DFT results

Rh4AgLi (Pmmm), +3.6% shear strain between [010] and [001]
functional: r²SCAN
wavenumber of the lowest-lying optical phonon at the Brillouin zone centre (negative if imaginary): 73.79 1/cm

trigonal WMo3N4 (P-3m1, no. 164)
functional: GGA-PBEsol
wavenumber of the lowest-lying optical phonon at the Brillouin zone centre (negative if imaginary): 94.25 1/cm
300 K lattice-scattering resistivity in the basal plane: 11.23 μΩ·cm
phonon resistivity ρph parallel to c at T = 300 K: 47.22 μΩ·cm
λep: 0.641
conduction-electron mean free path at 300 K: 5.473 nm

Li2TiN2 (P-3m1), -1.2% uniaxial strain along [1-100]
functional: GGA-PBEsol
wavenumber of the lowest-lying optical phonon at the Brillouin zone centre (negative if imaginary): 137.2 1/cm
mean electronic dielectric constant ε∞: 10.30
static refractive index n(0) averaged over directions: 3.209

tetragonal SrLa2Te2F4 (I4/mmm, no. 139)
functional: r²SCAN+D3(BJ)
wavenumber of the lowest-lying optical phonon at the Brillouin zone centre (negative if imaginary): 63.37 1/cm

InAl3As2SbP (Pm)
functional: PET-MAD-S 1.6 (machine-learned potential)
wavenumber of the lowest-lying optical phonon at the Brillouin zone centre (negative if imaginary): 45.26 1/cm

tetragonal Mg3TiRh4 (P4/mmm, no. 123)
functional: PET-OMat-S (machine-learned potential)
wavenumber of the lowest-lying optical phonon at the Brillouin zone centre (negative if imaginary): 114.6 1/cm

body-centered cubic SF6, under 4 GPa pressure
functional: MACE-MPA-0+D3(BJ) (machine-learned potential)
wavenumber of the lowest-lying optical phonon at the Brillouin zone centre (negative if imaginary): -56.32 1/cm

rhombohedral Pb2Mg2S3Se (R-3m, no. 166)
functional: r²SCAN
wavenumber of the lowest-lying optical phonon at the Brillouin zone centre (negative if imaginary): 46.60 1/cm

cubic CsK3AuCl3 (Pm-3m, no. 221), under biaxial strain of +3% in the (111) plane, other dimensions fixed
functional: r²SCAN
wavenumber of the lowest-lying optical phonon at the Brillouin zone centre (negative if imaginary): 23.33 1/cm
mean electronic dielectric constant ε∞: 2.500
static refractive index n(0) averaged over directions: 1.581
optical birefringence (extraordinary minus ordinary): -0.003

NiSe2 (P-3m1)
functional: rVV10
wavenumber of the lowest-lying optical phonon at the Brillouin zone centre (negative if imaginary): 116.1 1/cm

orthorhombic AuSnSb2 (Cmmm, no. 65)
functional: r²SCAN
wavenumber of the lowest-lying optical phonon at the Brillouin zone centre (negative if imaginary): 33.53 1/cm

BaCF (C2/m)
functional: BEEF-vdW
wavenumber of the lowest-lying optical phonon at the Brillouin zone centre (negative if imaginary): 52.78 1/cm

hexagonal RbZnP (P-6m2, no. 187)
functional: GGA-PBEsol
wavenumber of the lowest-lying optical phonon at the Brillouin zone centre (negative if imaginary): 79.63 1/cm

tetragonal Ga2SbSe4 (I4/m, no. 87)
functional: HSE
wavenumber of the lowest-lying optical phonon at the Brillouin zone centre (negative if imaginary): -59.78 1/cm

BaSrCaF6 (Imm2)
functional: r²SCAN
wavenumber of the lowest-lying optical phonon at the Brillouin zone centre (negative if imaginary): 97.50 1/cm
mean electronic dielectric constant ε∞: 2.225
static refractive index n(0) averaged over directions: 1.492
lab value: BaSrCaF6 (alloy, Fm-3m): refractive index = 1.4527 (at 633 nm, prism refractometer)

LaLuP2 (P4/mmm)
functional: GGA-PBEsol
wavenumber of the lowest-lying optical phonon at the Brillouin zone centre (negative if imaginary): 85.21 1/cm

tetragonal Ca2CdZnTe4 (I-4, no. 82)
functional: GGA-PBEsol
wavenumber of the lowest-lying optical phonon at the Brillouin zone centre (negative if imaginary): 40.02 1/cm
mean electronic dielectric constant ε∞: 6.202
static refractive index n(0) averaged over directions: 2.490

trigonal YCu3P2 (P-3m1, no. 164)
functional: HSE
wavenumber of the lowest-lying optical phonon at the Brillouin zone centre (negative if imaginary): 97.18 1/cm

trigonal Pb2CdI6 (P-31m, no. 162)
functional: HSE06+D3
wavenumber of the lowest-lying optical phonon at the Brillouin zone centre (negative if imaginary): 16.90 1/cm

tetragonal Au4Ag2ZnCd (I4/mmm, no. 139)
functional: PET-MAD-S 1.6 (machine-learned potential)
wavenumber of the lowest-lying optical phonon at the Brillouin zone centre (negative if imaginary): 50.29 1/cm

rhombohedral Mg2BiSbO6 (R-3, no. 148)
functional: r²SCAN
wavenumber of the lowest-lying optical phonon at the Brillouin zone centre (negative if imaginary): 99.52 1/cm

tetragonal NiCu2 (I4/mmm, no. 139)
functional: GGA-PBEsol
wavenumber of the lowest-lying optical phonon at the Brillouin zone centre (negative if imaginary): 165.7 1/cm

cubic LaAuCu4 (F-43m, no. 216)
functional: HSE
wavenumber of the lowest-lying optical phonon at the Brillouin zone centre (negative if imaginary): 75.64 1/cm

LiSc2NbO6 (R3)
functional: r²SCAN
wavenumber of the lowest-lying optical phonon at the Brillouin zone centre (negative if imaginary): 167.2 1/cm
mean electronic dielectric constant ε∞: 4.292
static refractive index n(0) averaged over directions: 2.072
optical birefringence (extraordinary minus ordinary): -0.070

hexagonal Mn2N (P63/mmc, no. 194)
functional: GGA-PBEsol
wavenumber of the lowest-lying optical phonon at the Brillouin zone centre (negative if imaginary): 167.6 1/cm

trirutile-type MgTa2O6, under biaxial strain of +3% in the (001) plane, other dimensions fixed
functional: r²SCAN
wavenumber of the lowest-lying optical phonon at the Brillouin zone centre (negative if imaginary): -41.10 1/cm
mean electronic dielectric constant ε∞: 4.659
static refractive index n(0) averaged over directions: 2.158
optical birefringence (extraordinary minus ordinary): 0.086
lab value: unstrained MgTa2O6 (P42/mnm): refractive index = 2.18 (along c, direct focusing in a polarizing microscope)

fluorite-type AuIn2, under uniaxial strain of -1.6% in the [111] direction
functional: PBEsol+SOC
wavenumber of the lowest-lying optical phonon at the Brillouin zone centre (negative if imaginary): 119.7 1/cm

monoclinic LiC2O2 (C2/m, no. 12), under biaxial strain of +1% in the (010) plane
functional: GGA-PBEsol
wavenumber of the lowest-lying optical phonon at the Brillouin zone centre (negative if imaginary): 86.87 1/cm

rhombohedral Mg4RhPd2Au (R-3m, no. 166)
functional: PET-MAD-S 1.6 (machine-learned potential)
wavenumber of the lowest-lying optical phonon at the Brillouin zone centre (negative if imaginary): 75.22 1/cm

hexagonal Y3CuZrS7 (P63mc, no. 186)
functional: PET-MAD-S 1.6 (machine-learned potential)
wavenumber of the lowest-lying optical phonon at the Brillouin zone centre (negative if imaginary): 21.24 1/cm

PdSn2 (Fm-3m), +3% uniaxial strain along [001], other dimensions held
functional: GGA-PBEsol
wavenumber of the lowest-lying optical phonon at the Brillouin zone centre (negative if imaginary): 113.8 1/cm

orthorhombic CaLaPt (Cmcm, no. 63)
functional: HSE
wavenumber of the lowest-lying optical phonon at the Brillouin zone centre (negative if imaginary): 39.78 1/cm